Simulation summary

rutile SnO2 (P42/mnm), (100) surface plane, 9.5-Å-thick slab; r²SCAN (remark: doubtful: it includes the strain energy of another functional's geometry); surface energy γ 1.5 J/m²
SnPbSeTe (R3m), gallium-for-tin substitution, sublattice concentration 1/7; rVV10; unit-cell parameter a 4.474 Å; c-axis length 22.02 Å; avg. dopant–NN distance (6 neighbors) 3.141 Å; volume change per atom -2.547 %
Ba5Si3 (P4/ncc); r²SCAN; formation energy -0.5 eV/atom [experiment: formation enthalpy = -339.2 kJ/mol (powder, Knudsen effusion vapour pressures)]
IrNiGaBi (Pmn21); LDA (remark: doubtful: it includes the strain energy of another functional's geometry); formation energy -0.1 eV/atom
cubic Nb3Sn, neutral carbon interstitial defect, 32-atom supercell, Sn-rich conditions; r²SCAN (remark: doubtful: it includes the strain energy of another functional's geometry); defect formation enthalpy ΔHf 1.2 eV
LaYGeI2 (R3m), nanosheet, number of layers: 1; PBE+D3(BJ); cleaving energy 0.2 J/m²
Ta2NbC3 (Immm), (001) surface plane, 9.5-Å-thick slab; GGA-PBEsol; E_vac − EF 4.2 eV
MoPt2-type VNi2; GGA-PBE; volume 11 Å³ per atom [experiment: volume = 11.57 Å³/atom (diffraction)]